DFT results

compound & symmetry & system & experiment & method & V/N [Å³ per atom] \\
\hline
Co6PtNi & P-6m2 & +1.6% uniaxial strain along [0001] & - & GGA-PBEsol & 11.1 \\
orthorhombic Hf$_2$NiCu & No. 38 & +1% biaxial strain in the (001) plane & - & SevenNet-0 (machine-learned potential) & 16.9 \\
hexagonal WMoN$_2$ & No. 194 & +1.6% biaxial strain in the (0001) plane & - & GGA-PBE & 10.4 \\
trigonal InAl$_2$As$_3$ & No. 156 & - & - & PET-OMat-S (machine-learned potential) & 25.4 \\
trigonal SrCu$_2$As$_2$ & No. 164 & -1.2% biaxial strain in the (0001) plane & - & r²SCAN & 20.4 \\
rhombohedral Al$_4$C$_2$Ge & No. 160 & at 12 GPa & - & LDA & 12.6 \\
hexagonal Nb$_3$Co$_3$Ge$_2$Si & No. 189 & -2% biaxial strain in the (10-10) plane & - & GGA-PBEsol & 13.3 \\
orthorhombic HfSiO$_4$ (hafnium silicate) & No. 65 & - & HfSiO4 (I41/amd): volume = 10.73 Å³/atom (diffraction) & PW91 & 10.5 \\
hexagonal B$_4$N$_3$P & No. 187 & - & - & PBE+D3(BJ) & 10.7 \\
monoclinic InGaAlSb$_3$ & No. 8 & started as Cm (form 1) & - & MACE-MPA-0+D3(BJ) (machine-learned potential) & 30.7 \\
HfZr3Se8 & Cmmm & - & - & MACE-MPA-0 (machine-learned potential) & 23.3 \\
VTa2NbO8 & Cmm2 & +1% biaxial strain in the (001) plane & - & GGA-PBEsol & 11.5 \\
CdZn2S2Se & P3m1 & +2.4% biaxial strain in the (0001) plane & - & GGA-PBEsol & 22.7 \\
tetragonal Pb$_3$GeSn$_2$ & No. 119 & at 3 GPa & - & PBE+D3(BJ) & 34.1 \\
orthorhombic HfMoP$_2$ & No. 44 & -0.8% uniaxial strain along [001] & - & GGA-PBE & 16.1 \\
orthorhombic K$_2$Ag$_2$GeSe$_4$ & No. 70 & - & - & SevenNet-l3i5+D3(BJ) (machine-learned potential) & 27.2 \\
orthorhombic Sc$_2$Hf$_5$ZrN$_2$ & No. 38 & - & - & GGA-PBEsol & 18.0 \\
rhombohedral Zn$_3$InGaO$_6$ & No. 160 & - & - & WC & 11.9 \\
alpha-Zr & P63/mmc & at 8 GPa & Zr (P63/mmc) at ambient pressure: volume = 23.28 Å³/atom (diffraction) & PET-OMAD-S (machine-learned potential) & 20.7 \\
rhombohedral Ag$_5$Ge$_2$ & No. 166 & -0.5% biaxial strain in the (10-10) plane & - & GGA-PBEsol & 17.8 \\
monoclinic Fe$_4$CoPtNi$_4$ & No. 6 & +3% biaxial strain in the (001) plane & - & MACE-MPA-0 (machine-learned potential) & 12.4 \\
tetragonal NaNbO$_3$ (sodium niobate) & No. 127 & at 8 GPa & NaNbO3 (Pbcm) at ambient pressure: volume = 11.89 Å³/atom (diffraction) & PET-OMAD-S (machine-learned potential) & 11.3 \\
tetragonal WS$_2$ (tungsten disulfide) & No. 136 & - & WS2 (R3m): volume = 17.74 Å³/atom (diffraction) & MACE-MPA-0 (machine-learned potential) & 18.1 \\
Ga3AlN4 & Pm & - & - & GFN1-xTB (tight binding) & 12.8 \\
ZrTiSi4 & F222 & - & - & PET-OMat-S (machine-learned potential) & 15.5 \\
Re3B & Cmcm & at 20 GPa & Re3B (Cmcm) at ambient pressure: volume = 12.21 Å³/atom (diffraction) & GGA-PBEsol & 11.7 \\
tetragonal CaAgNiP$_2$ & No. 119 & - & - & MACE-MPA-0 (machine-learned potential) & 16.7 \\
monoclinic ZnAl & No. 8 & +1% biaxial strain in the (001) plane & - & MACE-MPA-0 (machine-learned potential) & 16.0 \\
SbTaS4 & Cm & at 1.5 GPa & - & PBE+D3(BJ) & 20.5 \\
CaPbHf2O6 & P4/mmm & - & - & GGA-PBEsol & 13.6 \\
tetragonal CdZnS$_2$ & No. 115 & - & - & PET-OMAD-S (machine-learned potential) & 21.8 \\
monoclinic W$_4$Se$_7$S & No. 8 & -1% biaxial strain in the (001) plane & - & PET-OMAD-S+D3(BJ) (machine-learned potential) & 18.3 \\